Relaxed structures from a DFT study of anatase TiO2 (I41/amd) with Cl on 3.12% of the O sites (1.8×10²¹ cm⁻³); periodic array of neutral dopants, at the undoped r2SCAN lattice

They can include metastable forms, forms that only their symmetry keeps from distorting, and reference structures, such as a clean host or a free molecule. Many lattices were held, and may come from another functional.

A doped cell (1 Cl, 31 O and 16 Ti atoms), relaxed in r2SCAN on the undoped crystal's lattice:
48
Lattice="-7.5551 0 0 0 -7.5551 0 -3.7775 -3.7775 9.58" pbc="T T T"
O -4.045 -6.611 0.723
O -7.298 -6.611 0.781
O -7.674 -2.833 0.804
Cl -2.955 -2.833 1.043
Ti -7.578 -4.751 1.201
Ti -7.578 -0.915 1.201
Ti -3.845 -4.912 1.285
Ti -3.845 -0.754 1.285
O -1.842 -8.128 1.644
O -1.842 -5.094 1.644
O -5.641 -4.557 1.608
O -5.641 -1.109 1.608
O -7.537 -8.577 3.194
O -3.772 -8.382 3.209
O -3.772 -4.84 3.209
O -7.537 -4.644 3.194
Ti -5.665 -8.517 3.626
Ti -1.843 -8.473 3.604
Ti -5.665 -4.704 3.626
Ti -1.843 -4.749 3.604
O -5.731 -6.611 3.974
O -1.791 -6.611 4.05
O -5.575 -2.833 4.023
O -1.943 -2.833 3.958
O -9.45 -8.502 5.584
O -5.678 -8.5 5.587
O -9.45 -4.719 5.584
O -5.678 -4.721 5.587
Ti -9.479 -2.833 5.95
Ti -9.486 -6.611 5.986
Ti -5.637 -6.611 5.961
Ti -5.65 -2.833 6.002
O -7.565 -6.611 6.384
O -3.779 -6.611 6.367
O -7.561 -2.833 6.371
O -3.787 -2.833 6.394
O -9.455 -10.388 7.931
O -5.658 -6.611 7.915
O -5.678 -10.388 7.994
O -9.466 -6.611 7.997
Ti -7.571 -6.611 8.246
Ti -7.576 -10.388 8.291
Ti -3.762 -10.388 8.386
Ti -3.804 -6.611 8.405
O -7.588 -8.47 8.833
O -3.814 -8.502 8.8
O -7.588 -4.752 8.833
O -3.814 -4.719 8.8

A doped cell (1 Cl, 31 O and 16 Ti atoms), relaxed in r2SCAN on the undoped crystal's lattice:
48
Lattice="-7.5551 0 0 0 -7.5551 0 -3.7775 -3.7775 9.58" pbc="T T T"
O -3.778 -6.611 0.626
O -7.555 -6.611 0.772
O -7.555 -2.833 0.805
Ti -7.555 -4.736 1.2
Cl -3.778 -2.833 1.17
Ti -7.555 -0.93 1.2
Ti -3.778 -4.998 1.342
Ti -3.778 -0.669 1.342
O -5.679 -4.868 1.641
O -1.877 -4.868 1.641
O -5.679 -0.799 1.641
O -1.877 -0.799 1.641
O -7.555 -8.635 3.208
O -3.778 -8.278 3.246
O -3.778 -4.943 3.246
O -7.555 -4.586 3.208
Ti -5.7 -8.491 3.624
Ti -1.855 -8.491 3.624
Ti -5.7 -4.73 3.624
Ti -1.855 -4.73 3.624
O -5.819 -6.611 4.026
O -1.736 -6.611 4.026
O -5.533 -2.833 3.97
O -2.022 -2.833 3.97
O -9.445 -8.501 5.59
O -5.666 -8.501 5.59
O -9.445 -4.72 5.59
O -5.666 -4.72 5.59
Ti -9.472 -6.611 5.984
Ti -5.639 -6.611 5.984
Ti -9.483 -2.833 5.964
Ti -5.627 -2.833 5.964
O -7.555 -2.833 6.323
O -7.555 -6.611 6.388
O -3.778 -6.611 6.366
O -3.778 -2.833 6.383
O -9.45 -10.388 7.942
O -5.66 -10.388 7.942
O -9.459 -6.611 7.967
O -5.651 -6.611 7.967
Ti -7.555 -10.388 8.233
Ti -7.555 -6.611 8.255
Ti -3.778 -10.388 8.387
Ti -3.778 -6.611 8.4
O -7.555 -8.472 8.812
O -3.778 -8.497 8.797
O -7.555 -4.75 8.812
O -3.778 -4.724 8.797
